tetragonal perovskite lead titanate, (001) biaxial strain, ε = -1% by PBEsol -> computed direct band gap 2.562 eV
MoO3 (Cmcm), +2.4% shear strain between [100] and [001] by rev-vdW-DF2 (remark: doubtful: the gap is so narrow that the bands may be crossed or inverted) -> computed direct band gap 0.841 eV [measured: MoO3 (orthorhombic alpha-MoO3, Pnma): smallest direct gap = 3.2 eV (nanostructure, diffuse reflectance spectroscopy)]
HfGeSiS6 (P2, monoclinic) by LDA -> computed direct band gap 1.372 eV
In2GaAlAs4 (Pmm2, orthorhombic), in the unit cell of In2GaAlSb4 by r²SCAN0 (remark: doubtful: the run may have ended in a false, metastable or unconverged electronic or spin state) -> computed direct band gap 0.719 eV
Ge3SeTe2 (C2/m) by HSEsol -> computed direct band gap 0.508 eV
Hf2ZrS3Se3, nanosheet, uniaxially strained by +2% along a shortest lattice vector, transverse dimensions unchanged by HSE06@PBE -> computed direct band gap 1.907 eV
SrGaGeH (P3m1), +1% biaxial strain in the (10-10) plane by HSE06@PBE -> computed direct band gap 0.837 eV
indium oxide (In2O3) (C2/m, monoclinic) by HSE06@PBE -> computed direct band gap 2.219 eV [measured: In2O3 (bixbyite, Ia-3): optical gap = 3.71 eV]
germanium selenide (GeSe), nanosheet, +1.5% in-plane biaxial strain by HSE06@PBE -> computed direct band gap 1.680 eV
cadmium telluride (CdTe), +0.5% axial strain in the [111] direction by PBE -> computed direct band gap 0.573 eV [measured: unstrained CdTe (cubic, F-43m): band gap = 1.45 eV]
LiLaMo2O8 (I-4, tetragonal) by PBE -> computed direct band gap 3.438 eV
barium titanate (BaTiO3) (Amm2, orthorhombic) by B3LYP -> computed direct band gap 4.352 eV [measured: BaTiO3 (tetragonal, P4mm): smallest direct gap = 3.05 eV (single crystal, 298 K, from k^2 extrapolation, optical absorption edge)]
Zn2SbAsO7 (C2/m, monoclinic) by revPBE -> computed direct band gap 1.839 eV
Sr2PbSn3O9 (P4/mmm, tetragonal), pressurized to 4.5 GPa by HSE06 -> computed direct band gap 4.344 eV
MgZn2Se3 (P3m1, trigonal) by HSE06@PBE -> computed direct band gap 2.555 eV
Ga3AlO6 (Cm, monoclinic), +2% axial strain in the [010] direction by HSE06@PBE -> computed direct band gap 4.528 eV [measured: Al0.5Ga1.5O3 (alloy, monoclinic beta, C2/m): band gap = 5.15 eV (film, XPS energy loss onset)]
Ga4Se3S (P3m1, trigonal) by HSE06@PBE -> computed direct band gap 1.670 eV
boron nitride (BN) (P-6m2, hexagonal) by r2SCAN -> computed direct band gap 5.116 eV [measured: BN (hexagonal layered, P63/mmc): smallest direct gap = 6.36 eV (film, 300 K, photocurrent excitation spectroscopy)]
GeTi2SnO6 (Fm-3m, cubic) by r2SCAN -> computed direct band gap 1.582 eV
silver nitrate (AgNO3) (R3m, rhombohedral) by HSE06@PBE -> computed direct band gap 4.131 eV
sodium lanthanum titanate (NaLaTi2O6) (I-42m, tetragonal), applied [110]–[001] shear of +4.5% by LDA -> computed direct band gap 2.013 eV
Ge2CO6 (C222, orthorhombic), in the unit cell of Si2CO6 by HSE06@PBE -> computed direct band gap 6.162 eV
In2GaAlN4 (P3m1, trigonal), +1.6% biaxial strain in (0001), no Poisson relaxation by HSE06@PBE -> computed direct band gap 1.451 eV
strontium titanate (SrTiO3) (P4mm, tetragonal) by GW (G0W0 from PBE) -> computed direct band gap 3.818 eV [measured: SrTiO3 (Pm-3m): smallest direct gap = 3.74 eV (photoelectrolysis quantum efficiency)]